GGA-PBE run on AgAlTe2 (I-42d) finished: CBM effective mass = 0.10 mₑ
GGA-PBEsol run on Y2ScGaN4 (R-3m) finished: CBM effective mass = 0.30 mₑ
LDA run on KLiTe (#129) finished: CBM effective mass = 0.23 mₑ
PBE+D3(BJ) run on BNO4 (#82) (remark: doubtful) finished: CBM effective mass = 2.13 mₑ
GLLB-SC run on NaNCO (#160) finished: CBM effective mass = 0.67 mₑ
r2SCAN+rVV10 run on InBPSb (#160), biaxially strained by +3% in the (0001) plane finished: CBM effective mass = 0.17 mₑ
GGA-PBE run on sphalerite-type CdSe, biaxially strained by +0.5% in the (001) plane finished: CBM effective mass = 0.06 mₑ [experiment: CdSe (F-43m): electron mass = 0.119 m_e (film, doped, 10.5 nm, 4.2 K, cyclotron resonance)]
LDA run on GaBP2 (P3m1), +1.2% biaxial strain in the (0001) plane (remark: doubtful: the gap is so narrow that the bands may be inverted) finished: CBM effective mass = 0.33 mₑ
PBEsol+D3 run on chalcopyrite-type LiPN2 finished: CBM effective mass = 0.44 mₑ
rVV10 run on GaAl2BN4 (#121), biaxially strained by +1.6% in the (100) plane finished: CBM effective mass = 0.42 mₑ
r2SCAN+D3(BJ) run on rock-salt SrSe, -2.4% [110] uniaxial strain (remark: doubtful) finished: CBM effective mass = 0.39 mₑ
TPSS run on c-BN, -2.4% [110] uniaxial strain finished: CBM effective mass = 0.37 mₑ
PW91 run on wurtzite BeO (#186), at p = 6 GPa finished: CBM effective mass = 0.62 mₑ
LDA run on rock-salt SrS (Fm-3m), -1.2% uniaxial strain along [111] finished: CBM effective mass = 0.38 mₑ
LDA run on CaMg2As2 (P-3m1) finished: CBM effective mass = 0.34 mₑ
AM05 run on CaCAs2 (#166) (remark: doubtful) finished: CBM effective mass = 0.88 mₑ
GGA-PBEsol run on ordered AlAs0.5Sb0.5 (#115), at p = 2 GPa finished: CBM effective mass = 0.15 mₑ
rev-vdW-DF2 run on TlBiTeSe (#12) finished: CBM effective mass = 0.10 mₑ
GGA-PBEsol run on ordered Sc0.5In0.5N (#166) finished: CBM effective mass = 0.71 mₑ
GGA-PBEsol run on ordered In0.5Al0.5N (#26) finished: CBM effective mass = 0.17 mₑ
rSCAN run on ZnTe (F-43m), -0.5% biaxial strain in the (110) plane finished: CBM effective mass = 0.11 mₑ [experiment: unstrained ZnTe (cubic (Td), F-43m): electron mass = 0.12 m_e (single crystal)]
GGA-PBEsol run on zinc-blende InP (F-43m), +1.2% uniaxial strain along [110] finished: CBM effective mass = 0.04 mₑ [experiment: unstrained InP (F-43m): electron mass = 0.079 m_e (interband magnetooptic transitions)]
r²SCAN run on K3OI (Pm-3m) finished: CBM effective mass = 0.35 mₑ
GFN1-xTB (tight binding) run on cubic BAs, biaxially strained by -1.5% in the (001) plane finished: CBM effective mass = 0.35 mₑ
TASK run on monoclinic ZrO2 (#14), at p = 6 GPa (remark: doubtful) finished: CBM effective mass = 1.51 mₑ
GGA-PBEsol run on ZnGeN2 (#166) finished: CBM effective mass = 0.43 mₑ
GLLB-SC run on HgZn2S3 (P3m1) finished: CBM effective mass = 0.15 mₑ
WC run on CuAu-ordered Ga0.5Al0.5N finished: CBM effective mass = 0.25 mₑ
GGA-PBE run on ordered Sc0.5Al0.5N (#160), -0.5% [1-100] uniaxial strain (remark: doubtful) finished: CBM effective mass = 1.86 mₑ
GLLB-SC run on wurtzite MgTe finished: CBM effective mass = 0.21 mₑ
optB88-vdW run on Y2InN3 (#164), using the Sc2InN3 cell parameters finished: CBM effective mass = 0.39 mₑ
GGA-PBEsol run on ordered Mg0.75Cd0.25Se (#215) finished: CBM effective mass = 0.16 mₑ